Simulation summary

PET-MAD-S 1.6 (machine-learned potential) predicts that Li2Ca2SbAs (space group Pmm2) (-2.4% uniaxial strain along [100]) has a volume of 23 Å³/atom.
DFT (PBEsol) predicts that altaite (PbTe) (under biaxial strain of -1% in the (001) plane) has a volume of 33 Å³/atom. Experiment gives unstrained PbTe (Fm-3m) a volume of 33.60 Å³/atom (diffraction).
DFT (PBE) gives hexagonal LiCd (space group P$\bar{6}$m2, No. 187) a volume of 20 Å³/atom.
DFT (PBEsol) predicts that tetragonal Ba$_2$ZrTiO$_6$ (space group P4mm, No. 99) has a volume of 14 Å³/atom.
DFT (PBEsol) predicts that orthorhombic YScAlN$_3$ (space group Amm2, No. 38) (at 12 GPa) has a volume of 11 Å³/atom.
DFT (r2SCAN) predicts that orthorhombic HfPtSi$_2$ (space group Pmc2$_1$, No. 26) (under biaxial strain of -3.6% in the (010) plane) has a volume of 16 Å³/atom.
DFT-LDA predicts that orthorhombic ordered Sc$_{0.8}$In$_{0.2}$N (space group Immm, No. 71) has a volume of 11 Å³/atom.
DFT (PBE) gives tetragonal CaPbRu$_2$O$_6$ (space group I$\bar{4}$2m, No. 121) (remark: doubtful) a volume of 12 Å³/atom.
DFT (PBE) gives elpasolite Cs2LiYCl6 (space group Fm-3m) (+0.5% biaxial strain in the (110) plane) a volume of 30 Å³/atom. Experiment gives unstrained Cs2LiYCl6 (Fm-3m) a volume of 28.82 Å³/atom (diffraction).
CHGNet 0.3.0+D3(BJ) (machine-learned potential) predicts that monoclinic ordered In$_{0.75}$Ga$_{0.25}$N (space group Pm, No. 6) (under biaxial strain of +1.5% in the (001) plane) has a volume of 15 Å³/atom.
GFN1-xTB (tight binding) gives trigonal ordered Si$_{2.5}$Ge$_{0.5}$C$_2$ (space group P3m1, No. 156) (at 4 GPa) a volume of 13 Å³/atom.
DFT (PBEsol) gives monoclinic ordered Co$_2$Si$_{0.75}$Ge$_{0.25}$ (space group Pm, No. 6) (FM spin arrangement) a volume of 10 Å³/atom.